Calculated properties

compound & space group & case & functional & atomic volume [Å³/atom] & lab value \\
\hline
BFe$_2$ & No. 140 & opposite spins on successive (001) layers & LDA & 8 & BFe2 (I4/mcm): volume 9.24 Å³/atom (diffraction) \\
La$_2$O$_7$Zr$_2$ & No. 227 & - & PBEsol & 14 & volume 14.26 Å³/atom (diffraction) \\
LiNaSe$_2$ & No. 194 & - & PBEsol & 22 & - \\
Ba$_2$O$_9$SrTi$_3$ & No. 99 & -0.8% isotropic strain within the (001) plane & PET-OMat-S (machine-learned potential) & 13 & - \\
Ge$_5$Si$_4$Sn & No. 44 & +1% isotropic strain within the (001) plane & r2SCAN & 23 & - \\
SiGe & I-4m2 & - & GFN1-xTB (tight binding) & 23 & - \\
Cd$_3$O$_8$Sn$_5$ & No. 99 & - & rVV10 & 20 & - \\
HgPbSSe & R3m & - & PET-MAD-S 1.6 (machine-learned potential) & 25 & - \\